DFT results

DFT (r2SCAN) run on orthorhombic Ti4CN3 (space group Cmmm), +2% biaxial strain in the (001) plane, other dimensions held finished: DOS near EF (about ±0.2 eV) = 0.370 states/eV per atom, strain energy Es = 15.63 meV per atom, mean biaxial stress (tension positive) = 12.77 GPa
AM05 run on rhombohedral IrPt2NiSi2 (space group R-3m), at 8 GPa finished: DOS near EF (about ±0.2 eV) = 0.660 states/eV per atom
PBE+D3 run on orthorhombic Sr2CdP2 (space group Ibam) finished: CBM effective mass = 0.93 m_0
SevenNet-0 (machine-learned potential) run on Ti2Nb2Co5Ni (space group P4/mmm) finished: second-order elastic constant C11 = 186.6 GPa, second-order elastic constant C12 = 188.0 GPa, second-order elastic constant C13 = 167.0 GPa, second-order elastic constant C33 = 197.6 GPa, second-order elastic constant C44 = 46.08 GPa
PET-OMat-S (machine-learned potential) run on tetragonal Al3In (space group I4/mmm) (remark: without LO-TO splitting) finished: highest-frequency Γ mode without LO–TO splitting = 235 cm^-1
HSE06@PBE run on orthorhombic Ga3PAsSb (space group Imm2), +0.5% biaxial strain in the (001) plane finished: calculated energy gap = 0.98 eV
DFT-PBE run on orthorhombic Pt2GeSi (space group Pmc2_1), +3% biaxial strain in the (001) plane, other dimensions held finished: calculated energy gap = 0.00 eV
SevenNet-0 (machine-learned potential) run on ScAlO3 (space group R32) finished: lowest zone-centre optic mode frequency (negative when imaginary) = 209.8 cm^-1
DFT-PBE run on SmCo4In2Si4 (space group I-42m) finished: lattice parameter a = 6.607 angstrom, length of lattice vector c = 7.890 angstrom
DFT-PBEsol run on hexagonal MnGa2GeO6 (space group P-6m2) finished: magnetic moment per atom = 0.44 Bohr magnetons per atom
r²SCAN+D3(BJ) run on cubic indium metal (space group I-43d), -2% biaxial strain in the (001) plane finished: calculated energy gap = 0.00 eV [experiment: unstrained In (I4/mmm): band gap 0 eV (a metal, no gap)]
AM05 run on Sc3Mn3Sn2 (space group P-6m2) finished: magnetic moment per atom = 1.00 Bohr magnetons per atom
GFN1-xTB (tight binding) run on wurtzite gallium monophosphide (space group P6_3mc), +1% uniaxial strain along [11-20] finished: strain energy Es = 0.714 meV per atom, axial stress under uniaxial loading (tensile positive) = 1.021 GPa
DFT (LDA) run on rhombohedral GaAlNSb (space group R3m) finished: DOS near EF (about ±0.2 eV) = 0.329 states/eV per atom, Fermi-surface average of vF = 5.248 10⁵ m/s
DFT-PBE run on Sc5Al3N8 (space group P2/m), Pm order with 46% unlike pairs finished: energy per atom referenced to the Pm-ordered phase with 33% unlike pairs = 6.455 meV per atom
TPSS run on wurtzite zinc monosulfide (space group P6_3mc) finished: hole effective mass mh* harmonically averaged over directions = 0.480 m_0 [experiment: hole mass 0.49 m_e (in the basal plane, top)]